Compound	Symmetry	Case	experiment	Functional	Remark	Highest zone-center phonon frequency [cm⁻¹]
HfPtS<sub>4</sub>	P2/m	uniaxial strain ∥ [100]: -1%	-	MACE-MPA-0+D3(BJ) (machine-learned potential)	without LO-TO splitting	342
LiAu<sub>2</sub>	P-3m1	+3.6% equibiaxial strain in (0001)	-	DFT-PBEsol	without LO-TO splitting	398
ordered HfSnS<sub>3.5</sub>Se<sub>0.5</sub>	Cm	-	-	SevenNet-0 (machine-learned potential)	without LO-TO splitting	299
cubic SrTiO3	Pm-3m	at 16 GPa	SrTiO3 (cubic perovskite, Pm-3m) at ambient pressure: highest zone-centre phonon = 546 cm⁻¹ (earlier experimental reports)	DFT-PBEsol	without LO-TO splitting	627